Simulation summary

1. rock-salt LuS [Fm-3m], (001) surface, 8.0 Å film: r2SCAN+D3(BJ)+SOC (remark: doubtful: it includes the strain energy of another functional's geometry) γ_surf 0.84 J m-2
2. Si2GeO6 [C2]: r2SCAN meta-GGA computed maximum gap around the Fermi energy 5.579 eV, computed energy gap between occupied and unoccupied states 5.579 eV
3. Cd₂SrP₂ (0001) surface [P-3m1, no. 164], 22.0 Å film: HSE06@PBE ionisation energy 4.63 eV
4. monoclinic YLiO₂: DFT (PBE) (remark: doubtful: it includes the strain energy of another functional's geometry) E_f -2.95 eV per atom
5. Nb₃HfN₄ (100) surface [Imm2, no. 44], 6.0 Å film: DFT (PBE) electron work function 3.84 eV
6. wurtzite lithium iodide, V_I⁰ center, under -1.2% of biaxial strain in the (0001) plane, 36-atom cell: HSE06 hybrid DFT computed maximum gap around the Fermi energy 3.082 eV, computed energy gap between occupied and unoccupied states 1.132 eV, net spin magnetization integrated over the cell 1 Bohr magnetons, highest spin magnetic moment among all atomic sites 0.023 Bohr magnetons; vs expt.: LiI (P63mc): optical gap 6.12 eV (film, exciton spectrum)
7. Zr2Fe [I4/mcm], neutral H interstitial, 24-atom cell, Zr-rich: r2SCAN+SOC (remark: doubtful: it includes the strain energy of another functional's geometry) ΔEf -0.38 eV
8. half-Heusler PtMnSb: DFT (PBE) density of states within about 0.2 eV of the Fermi energy 0.304 states/eV per atom, average band velocity magnitude at EF 7.070 10⁵ m/s, spin polarization near the Fermi level 65.65 %, highest spin magnetic moment among all atomic sites 3.875 Bohr magnetons; vs expt.: ordered moment 4.02 μB (half-Heusler, for Mn, spin moment only, XMCD sum rules)
9. AlPtLa₂Si₂ (100) surface [Imm2, no. 44], 8.5 Å film: DFT (PBE) mean distance to the closest neighbouring atom 2.672 angstrom, height difference between the highest and lowest nuclei in the film 6.873 angstrom, minimum atomic pair distance r_min 2.398 angstrom
10. frankdicksonite (barium difluoride), (111)-oriented surface, 18.0 Å film: r2SCAN meta-GGA (remark: doubtful: it includes the strain energy of another functional's geometry) γ_surf 0.35 J m-2; vs expt.: surface energy 0.28 J/m² (single crystal, (111) face, low temperature, cleavage)
11. W4Mo, (100) film, about 13 Å thick ({211} on the underlying cubic axes), with Nb for the outermost W: DFT (PBE) electron work function 3.64 eV
12. Ga₂AgLiTe₄ [I-4, no. 82], Mn_Ag center, 1 in 4: r2SCAN meta-GGA length of lattice vector a 6.344 angstrom, unit cell dimension c 12.09 angstrom, mean dopant–neighbour distance over the 4 closest atoms 2.720 angstrom, change in average atomic volume 0.408 %
13. PbInCo₃S₂ [R-3m, no. 166], Zn_In center, 1 in 4: DFT (PBEsol) length of lattice vector a 5.281 angstrom, unit cell dimension c 13.38 angstrom, mean dopant–neighbour distance over the 6 closest atoms 2.679 angstrom, change in average atomic volume -1.174 %
14. CuPt-ordered GaP₀.₅As₀.₅, P_Ga⁰ center (next to 1 As and 3 P), 28-atom cell: PBE0@PBE computed maximum gap around the Fermi energy 1.357 eV, computed energy gap between occupied and unoccupied states 1.357 eV; vs expt.: undoped GaP0.5As0.5 (alloy, F-43m): band gap 2.05 eV
15. monoclinic zirconium oxide (001) surface [P2₁/c, no. 14], 10.4 Å film: HSE06@PBE ionisation energy 8.25 eV
16. IrCoCdSi [P4mm]: DFT-LDA density of states within about 0.2 eV of the Fermi energy 0.540 states/eV per atom, average band velocity magnitude at EF 3.772 10⁵ m/s, highest spin magnetic moment among all atomic sites 0.001 Bohr magnetons